Calculated properties

Compound & Space group & Functional & Result & measured \\
\hline
Ga$_2$TeSe & P-6m2 & HSE & calculated minimum direct energy gap 0.98 eV; calculated E$_g$^SOC 0.85 eV & GaTe0.5Se0.5 (alloy, monoclinic, C2/m): band gap 1.8 eV (nanostructure, photoluminescence) \\
Ag$_2$SrGeS$_4$ & I222 & HSE & calculated minimum direct energy gap 1.66 eV; calculated E$_g$^SOC 1.41 eV & Ag2SrGeS4 (tetragonal Ag2BaGeS4 type, I-42m): band gap 1.73 eV (powder, diffuse reflectance) \\
MoRa$_2$O$_5$ & P1 & HSE & calculated minimum direct energy gap 3.88 eV; calculated E$_g$^SOC 3.78 eV; density 6.15 g/cm^3; decomposition energy (negative if stable) 8 meV/atom & - \\
Au$_2$SrSiSe$_4$ & I222 & HSE & calculated minimum direct energy gap 1.75 eV; calculated E$_g$^SOC 1.31 eV & - \\